DFT results

| Crystal | Space group | Case | Functional | Remark | Volume [Å³ per atom] | experiment |
|---|---|---|---|---|---|---|
| MoN | No. 194 | under uniaxial strain of +1.5% in the [0001] direction | PBEsol | - | 10 | unstrained MoN (P63mc): volume 10.01 Å³/atom (diffraction) |
| AlIrY | No. 189 | - | r²SCAN | - | 19 | - |
| Tl3Ga3SeS2Te3 | P1 | - | rVV10 | - | 30 | - |
| γ-H4NBr | P4/nmm | +1.5% uniaxial strain along [100] | PBEsol+D3 | - | 10 | unstrained H4NBr (P4/nmm): volume 11.70 Å³/atom (diffraction) |
| ordered In0.5AlGa0.5PBi | No. 38 | - | r²SCAN | - | 27 | - |
| Sn | P21/m | - | PET-OMat-S (machine-learned potential) | - | 38 | Sn (I41/amd): volume 27.05 Å³/atom (diffraction) |
| ordered Zr0.5Ti0.5PtSi | No. 115 | -4.5% isotropic strain within the (001) plane | PBEsol | - | 17 | - |
| VHfSi2O7 | No. 5 | under 3 GPa pressure | PBEsol | - | 11 | - |
| Pb3SiCl2 | No. 12 | - | PET-MAD-S 1.6 (machine-learned potential) | - | 30 | - |
| In3Cu3SeS5 | No. 157 | - | r²SCAN | - | 22 | - |
| ordered Cs0.5Na0.5Li2As0.5P0.5 | No. 25 | - | r2SCAN+rVV10 | - | 23 | - |
| PtAl4 | R-3m | - | r²SCAN | - | 16 | - |
| Co2RhNb | No. 123 | - | PBEsol | - | 12 | - |
| Zn3PbSe2Te2 | No. 38 | - | r²SCAN | - | 28 | - |
| Bi6La3SbAs2 | No. 12 | +1% isotropic strain within the (010) plane | PET-OMat-S (machine-learned potential) | doubtful: it relaxed to a cell whose proportions differ from the given one's by over 8% | 30 | - |
| PdY2Si | No. 38 | - | PBEsol | - | 22 | - |